DFT (r2SCAN) gives RuIrNi4Al2C (space group P4/mmm) (+3.6% uniaxial strain along [110]) a lattice constant a of 3.790 Å, a lattice constant c of 14.71 Å, a density of 9.341 g/cm³, a mean distance to the nearest neighbour of 2.190 Å, a shortest distance from Ir to its first shell of neighbours of 1.974 Å and a longest distance from Ir to its first shell of neighbours of 1.974 Å.
MACE-MPA-0 (machine-learned potential) predicts that FeBiO4 (space group I4_1/a) (remark: doubtful: this method may have relaxed the cell to another structure than the given one) has an elastic constant C11 of 217.7 GPa, an elastic constant C12 of 139.9 GPa, an elastic constant C13 of 90.48 GPa, an elastic constant C33 of 185.4 GPa and an elastic constant C44 of 31.23 GPa.
EAM (force field) gives Ag6Cu (space group R-3) (remark: without LO-TO splitting) a highest zone-center phonon frequency of 170 cm-1.
SevenNet-l3i5 (machine-learned potential) gives TlICl6 (space group R-3m) a volume of 33.7 Å³/atom.
SCAN+rVV10 gives ordered Sc0.25In0.25Al0.5N (space group P4/mmm) a theoretical smallest direct gap of 2.769 eV.
HSE06+D3 gives 1T-HfS2 (space group P-3m1) a theoretical smallest direct gap of 2.850 eV and an energy relative to the Fd-3m structure of -9.44 meV/atom.
DFT (r2SCAN) gives InGa4AsPSb3 (space group P1) a volume of 26.8 Å³/atom.
DFT (r2SCAN) gives rutile TaO2 (space group P42/mnm) (+0.75% uniaxial strain along [100]) a volume of 11.8 Å³/atom. Experimentally, unstrained TaO2 (I41/a) has a volume of 11.31 Å³/atom (diffraction).
DFT-PBEsol predicts that Ga2SbAs (space group P1) (Cm order with 58% unlike pairs) has an energy relative to the P3m1 order of -5.763 meV/atom.
mBJ predicts that C40 CrSi2 (space group P6222) has a theoretical smallest direct gap of 0.729 eV. In experiments on CrSi2 (P6222), the smallest direct gap is 0.67 eV (optical absorption).
DFT (r2SCAN) gives Ti4RuCo4Ni (space group P4/mmm) a lattice constant a of 3.015 Å, a lattice constant c of 13.91 Å, a density of 7.708 g/cm³, a mean distance to the nearest neighbour of 2.516 Å, a shortest distance from Ru to its first shell of neighbours of 2.636 Å and a longest distance from Ru to its first shell of neighbours of 3.015 Å.
r2SCAN+rVV10 gives CaInI3 (space group Cmcm) a density of 4.591 g/cm³, a mean distance to the nearest neighbour of 3.161 Å, a lattice constant a of 4.522 Å, a lattice constant b of 14.83 Å, a lattice constant c of 11.55 Å and a shortest distance from In to another atom of 3.373 Å.
HSE06+D3 gives C9H9NO2 (space group P-1) ((001)-plane biaxial strain: -2.4%) a volume of 8.8 Å³/atom. In the lab, unstrained C9H9NO2 (P-1) shows a volume of 9.20 Å³/atom (150 K, diffraction).
hybrid DFT (HSE06) predicts that Cu3VSSe3 (space group R3m) has a theoretical smallest direct gap of 2.149 eV, a shear modulus (Hill average) of 20.96 GPa, a Young's modulus (Hill average) of 52.29 GPa, an elastic constant C11 of 61.50 GPa, an elastic constant C12 of 19.18 GPa and an elastic constant C13 of 23.19 GPa.
PET-OMat-S (machine-learned potential) gives NbCu2 (space group Immm) (remark: doubtful: it relaxed to a cell whose proportions differ from the given one's by over 8%; without LO-TO splitting) a highest zone-center phonon frequency of 227 cm-1.
DFT (r2SCAN) gives Ni3Au2AgPb2 (space group Amm2) a volume of 18.4 Å³/atom.
HSE06+D3(BJ) predicts that Hf3S2Se2Te2 (space group P3m1) has a density of states within about 0.2 eV of the Fermi level of 0.084 states/eV per atom.
PET-OMat-S (machine-learned potential) gives Pu4BiP3 (space group Pm-3m) (remark: without LO-TO splitting) a highest zone-center phonon frequency of 194 cm-1.
DFT-PBEsol gives CdAlAsTe (space group R3m) a bulk modulus of 54 GPa.
DFT-PBEsol gives Ba4Mg4AsP3O2 (space group Amm2) (-4.5% biaxial strain in the (010) plane) a mean in-plane stress, positive in tension of -7.357 GPa.
MACE-MPA-0 (machine-learned potential) predicts that Mg2PbS3 (space group P-3m1) has an elastic constant C44 of 41.63 GPa, a Poisson's ratio (Hill average) of 0.264, a longitudinal speed of sound in a polycrystal of 4.910 km/s, a transverse speed of sound in a polycrystal of 2.782 km/s and an elastic Debye temperature of 334.8 K.
DFT (r2SCAN) predicts that PbTeO3 (space group P2_1/c) (remark: doubtful) has a mean distance to the nearest neighbour of 1.973 Å.
DFT-PBEsol predicts that Fe3InSn2 (space group P6/mmm) (at 16 GPa) has a lattice constant a of 5.075 Å, a lattice constant c of 4.187 Å, a density of 9.242 g/cm³, a mean distance to the nearest neighbour of 2.543 Å, a shortest distance from In to its first shell of neighbours of 2.537 Å and a longest distance from In to its first shell of neighbours of 2.537 Å.
DFT-PBEsol gives Ba2ZnGa (space group Imm2) a volume of 29.8 Å³/atom.
r2SCAN+rVV10 predicts that V3MnSe8 (space group R-3m) (remark: not the ground state) has a net magnetic moment of 0.54 μB/atom.
PET-OMat-S (machine-learned potential) predicts that BaLuP2O8 (space group P-3m1) (at a pressure of 2 GPa) has a volume of 15.6 Å³/atom.
DFT (r2SCAN) gives Ti2HfTaC2N2 (space group C2/m) a volume of 10.7 Å³/atom.
DFT (r2SCAN) gives ErSb2O4Cl (space group P4/mmm) a net magnetic moment of 0.38 μB/atom.
DFT (r2SCAN) gives Hf3Zr3PdSb2 (space group P-62m) a lattice constant a of 7.787 Å, a lattice constant c of 3.686 Å, a density of 9.943 g/cm³ and a mean distance to the nearest neighbour of 2.849 Å.
hybrid DFT (HSE06) predicts that YPd2Al (space group P63/mmc) has a volume of 18.8 Å³/atom.
hybrid DFT (HSE06) gives BeZn3S4 (space group P-43m) a theoretical smallest direct gap of 3.964 eV and a hole mass (harmonic mean over directions) of 0.468 m_e.
DFT (LDA) predicts that CoAl3 (space group P6_3/mmc) (uniaxial [0001] strain of +2.25%) has a volume of 13.7 Å³/atom.